Simulation summary

| crystal | space group | method | result | lab value |
|---|---|---|---|---|
| Rb2LiLuSb2 | P-4m2 | r²SCAN | density 4.66 g/cm³; energy above competing phases -38 meV/atom; cohesive energy 2.94 eV/atom | - |
| NaTlTc2O8 | No. 82 | r²SCAN | net magnetic moment 0.0 μB per atom | - |
| MnCoP2 | Pmn21 | r²SCAN | calculated band gap 0.0 eV | - |
| Mg2TaN3 | No. 36 | HSE | formation energy -1.1 eV per atom | - |
| barium monosilicide | No. 63 | GGA-PBE | density 4.35 g/cm³; energy above competing phases -39 meV/atom; cohesive energy 3.67 eV/atom; states at Fermi level 0.318 per eV per atom | density 4.433 g/cm³ (X-ray) |
| MnSbSe2I | No. 12 | GGA-PBE | volume 28 Å³ per atom | volume 27.15 Å³/atom (153 K, diffraction) |
| Tl2PtBrCl3 | No. 38 | r²SCAN+rVV10 | calculated band gap 1.4 eV | - |
| Nb2V2O7F5 | No. 1 | r²SCAN+rVV10 | formation energy -3.0 eV per atom | - |